Computed values

crystal & symmetry & case & method & volume [Å³/atom] & observed \\
\hline
SrMg5N2Sb2 & I4/mmm & - & DFT-LDA & 17.5 & - \\
InB3P2As2 & Amm2 & - & HSE12s & 16.0 & - \\
InAl2BN4 & P-42m & - & SCAN & 10.2 & - \\
Mn2B & I4/mcm & +2% biaxial strain in the (100) plane & MS0 & 8.6 & unstrained Mn2B (I4/mcm): volume 9.29 Å³/atom (diffraction) \\
antiperovskite Sc3InN & Pm-3m & -2% uniaxial strain along [111] & r2SCAN+D3(BJ) & 17.2 & unstrained Sc3InN (Pm-3m): volume 17.60 Å³/atom (diffraction) \\
LaHBrI & R3m & at 1 GPa & rVV10 & 27.0 & - \\
TaPt5 & P2/m & - & HSE12s & 15.3 & - \\
SrMgAsCl & R3m & - & GGA-PBEsol & 26.9 & - \\
Na4ZnAs2 & R-3m & - & r2SCAN meta-GGA & 26.7 & - \\
K3H2F & P-3m1 & - & GGA-PBEsol & 20.6 & - \\
Hf2TaNi & P4/mmm & - & r2SCAN meta-GGA & 17.9 & - \\
Cs2HgPo2 & C2/m & +1.5% uniaxial strain along [001] & GGA-PBEsol & 51.4 & - \\
CdPbS2 & R3m & - & SCAN+rVV10 & 29.1 & - \\
Mo2RuNi & Pmm2 & - & HSE06 hybrid DFT & 13.6 & - \\
β-cristobalite SiO2 & I-42d & - & optB88-vdW & 14.6 & SiO2 (P3221): volume 12.56 Å³/atom (298 K, diffraction) \\
Rb2NaAgTiSe4 & C222 & at 4 GPa & r2SCAN meta-GGA & 27.2 & - \\
half-Heusler TiIrAs & - & at 2 GPa & HISS & 16.6 & - \\
MAX-phase Ti2AlN & - & - & r2SCAN meta-GGA & 13.1 & - \\
Sr4GeS5 & I4/mmm & - & GGA-PBEsol & 25.3 & - \\
cubic perovskite BaNbO3 & Pm-3m & - & r2SCAN meta-GGA & 13.8 & volume 13.18 Å³/atom (diffraction) \\
NbCd3 & Pm-3m & - & DFT-LDA & 18.3 & volume 18.72 Å³/atom (diffraction) \\
Sc2In2S & R-3m & -1.5% uniaxial strain along [11-20] & r2SCAN+SOC & 22.4 & - \\
delafossite PdCoO2 & R-3m & -1.2% biaxial strain in the (0001) plane & r2SCAN+SOC & 10.0 & - \\
scheelite SrWO4 & - & -1.6% uniaxial strain along [110] & r2SCAN meta-GGA & 14.6 & - \\
V2W & I4/mmm & - & rMS-RPBEl & 14.1 & - \\
MgGa2 & R32 & - & PET-OMAD-S (machine-learned potential) & 18.3 & MgGa2 (P63/mmc): volume 19.01 Å³/atom (diffraction) \\
Na3SH & Pm-3m & - & SCAN+rVV10 & 16.6 & - \\
Rb2BaSn2Te4 & C2/m & - & MACE-MPA-0 (machine-learned potential) & 41.8 & - \\
Pt5Sn & P-62m & - & optB86b-vdW & 16.1 & - \\
rock-salt SrSe & - & - & PET-MAD-S 1.6 (machine-learned potential) & 30.8 & volume 30.23 Å³/atom (diffraction) \\
LiMgPtBi & F-43m & - & TM & 18.0 & - \\
Ga2BiSbO8 & Immm & - & GGA-PBEsol & 11.3 & - \\